First-principles data

Within r²SCAN, TlLaGeCl₆ (P3) is found to have an electronic permittivity of 4.13.
LaCdPO (P4/nmm) (temperature: 300) was studied in Boltzmann equation in PET-MAD (on a structure that the potential relaxed and DFT didn't), where its free path beyond which half of the heat is carried at 300 K by the Boltzmann equation in a learned potential equals 24.4 nm.
Ni₄PdInP (P4/mmm) was studied in r²SCAN, where its magnetic moment equals 0.0 μB per atom.
SrVSbO6 (P312) was studied in r²SCAN, where its computed band gap equals 2.1 eV.
Zn₂P₃Cl (C2/c) was studied in r²SCAN+rVV10, where its formation energy equals -0.6 eV per atom.
Within AMSET (r²SCAN's bands fitted to HSE06's, with spin-orbit coupling), Ba2Mg2SnN4 (Ibam) (temperature: 300, bands: hse06, carriers: electrons, doping: 19) is found to have a mobility of electrons at 300 K by AMSET of 45 cm²/(V s), a mobility of electrons at 300 K by AMSET along the second-best axis of 43 cm²/(V s), a share of polar phonons in the pure crystal's scattering of electrons at 300 K of 100 %, a rate at which polar phonons scatter electrons in the pure crystal at 300 K of 121.1 per ps, a mobility with 10¹⁹ electrons per cm³ at 300 K by AMSET of 114 cm²/(V s) and a conductivity with 10¹⁹ electrons per cm³ at 300 K by AMSET of 183 S/cm.
Re₂B (P3̄m1) was studied in r²SCANh, where its computed band gap equals 0.0 eV. Experiment gives Re2B (hexagonal) a band gap of 0 eV (a metal, no gap).
Within r²SCAN, hexagonal ZrO (P-62m) is found to have a formation energy of -2.9 eV per atom.
Within r²SCAN+rVV10, NaAsS2 (P21/c) is found to have a volume of 23 Å³ per atom. When it is measured, the volume is 23.00 Å³/atom (diffraction).
Within r²SCAN+rVV10, BaZn₂P₂ (I4/mmm) is found to have a density of 5.23 g/cm³, an energy above competing phases of 26 meV/atom and a cohesive energy of 3.36 eV/atom.
PbHfO3 (Ima2) was studied in r²SCAN, where its hole mass in the heaviest direction equals 1.39 mₑ, its holes' distance to the next band at their edge equals 0.43 eV, its electrons' least distance to the next band, among the states near their edge equals 1.08 eV, its holes' least distance to the next band, among the states near their edge equals 0.09 eV, its distance from the electrons' edge to the other spin's equals 0.00 eV and its distance from the holes' edge to the other spin's equals 0.00 eV.
Within HSE06, 1T-hafnium disulphide is found to have a computed band gap of 1.9 eV. As measured, it has a band gap of 1.9 eV.
K₃PtGe₄ (Pmmn) was studied in r²SCAN+rVV10, where its volume equals 29 Å³ per atom.
Within r²SCAN, potassium cyanate (R3m) is found to have a density of 1.70 g/cm³, an energy above competing phases of 11 meV/atom and a cohesive energy of 5.10 eV/atom.
Within r²SCAN, LiMnN (P4/nmm) is found to have a holes' distance to the next band at their edge of 0.00 eV, an electrons' least distance to the next band, among the states near their edge of 0.00 eV and a holes' least distance to the next band, among the states near their edge of 0.00 eV.
CsZnP (P4/nmm) was studied in DD-r²SCANH with spin-orbit coupling, where its computed band gap equals 0.9 eV.
CaCu2Si2 (I4/mmm) was studied in r²SCAN, where its density equals 4.62 g/cm³ and its states at Fermi level equals 0.29 per eV per atom.
Li₃Co₂Ge₂ (R3̄m) was studied in r²SCAN, where its largest atomic moment equals 0.96 μB, its magnetisation equals 0.00 T, its size of the spin polarisation at Fermi level equals 0.0 % and its lead of parallel spins over the best other order equals -20 meV per magnetic atom.
Within r²SCAN, Cu₂Al₂Si₃P₇ (C2) is found to have a volume of 19 Å³ per atom.
ZrCuSi (P4/nmm) was studied in r²SCAN, where its density equals 6.50 g/cm³, its energy above competing phases equals -33 meV/atom, its cohesive energy equals 5.46 eV/atom and its states at Fermi level equals 0.36 per eV per atom.
Within r²SCAN with spin-orbit coupling, Ra₃PbO (Pm3̄m) is found to have a band gap by r2SCAN with spin-orbit coupling of 0.00 eV.
Mo₃Mn₃C (Fd3̄m) was studied in r²SCAN, from the Fermi surface, where its mean plasma frequency equals 1.84 eV.
pyrite-type palladium diarsenide was studied in r²SCAN, for the best-conducting or the mean polarisation (remark: above a zero of ε1 at 0.29 eV that is too damped to count), where its energy of the lowest plasmon for the best-conducting or the mean polarisation equals 20.06 eV.
Within r²SCAN, NbSiP (P4/nmm) is found to have a volume of 15 Å³ per atom.